crystal  space group  case  method  remark  result  experimental value
Al2Ru  Fm-3m, cubic  -  DFT (LDA)  without LO-TO splitting  ω_max(Γ) 331 cm^-1  -
LaBaAlTiO6  F-43m, cubic  on the lattice of LaPbAlTiO6  DFT-r2SCAN  -  mean nearest-neighbour (NN) spacing 2.076 Å; avg. NN distance at the Ba site (12 neighbors) 2.730 Å  -
AuCu3Sn4  P2/m, monoclinic  -  RPBE  -  N(E) within ~0.2 eV of E_F 0.355 states/eV per atom  -
gamma-InSe  R3m  +1% uniaxial strain along [0001]  PET-OMat-S+D3(BJ) (machine-learned potential)  -  lowest zone-centre optic mode frequency (negative when imaginary) 37.61 cm^-1  -
α-Ta5Si3  I4/mcm  started as I4/mcm  MACE-MPA-0 (machine-learned potential)  -  heat of formation -0.62 eV atom⁻¹  formation enthalpy -335 kJ/mol, or -0.434 eV/atom (298 K)
2H-SnS2  P-3m1, trigonal  -1% biaxial strain in the (0001) plane  DFT (LDA)  -  lowest zone-centre optic mode frequency (negative when imaginary) 209.3 cm^-1  -
Ca2In2O5  Ima2, orthorhombic  +1% biaxial strain in the (001) plane  DFT-PBE  -  volume 14.8 A^3/atom  -
BaSi2  P6/mmm, hexagonal  at 1.5 GPa  SevenNet-0 (machine-learned potential)  -  volume 24.9 A^3/atom  BaSi2 (P6/mmm) at ambient pressure: volume 26.87 Å³/atom (diffraction)
SrO2  I4/mmm, tetragonal  on the lattice of BaO2  DFT-PBEsol  doubtful  effective mass of electrons 0.65 m0  -
PtNiGe2  Pmn2_1, orthorhombic  -  DFT-r2SCAN  -  N(E) within ~0.2 eV of E_F 0.319 states/eV per atom  -
ThIrIn  P-62m, hexagonal  -  LAK  -  calculated energy band gap 0.00 eV  -
Sc3BBi  Pm-3m  -  MACE-MPA-0 (machine-learned potential)  -  lowest zone-centre optic mode frequency (negative when imaginary) 91.28 cm^-1  -
PbZrO2Se  P4mm, tetragonal  -2% biaxial strain in the (100) plane  DFT-PBE  -  lattice parameter c 6.036 Å; density 6.948 g/cc; mean nearest-neighbour (NN) spacing 2.289 Å; minimum first-shell distance around Se 2.590 Å; longest Se bond length in the first coordination shell 2.590 Å; strain along the (100) plane normal 1.611 %  -
CuGaSSe  -  sheet  DFT-PBE  without LO-TO splitting  ω_max(Γ) 297 cm^-1  -
zinc-blende ZnS  F-43m, cubic  +2.4% biaxial strain in the (001) plane  DFT (LDA)  -  volume 18.9 A^3/atom  unstrained ZnS (F-43m): volume 20.51 Å³/atom (diffraction)
ordered In0.5Al0.5P  P-4m2, tetragonal  -1% biaxial strain in the (001) plane  B3PW91  -  calculated energy band gap 2.76 eV  In0.5Al0.5P (alloy, F-43m): smallest direct gap 2.69 eV (film, 5 K)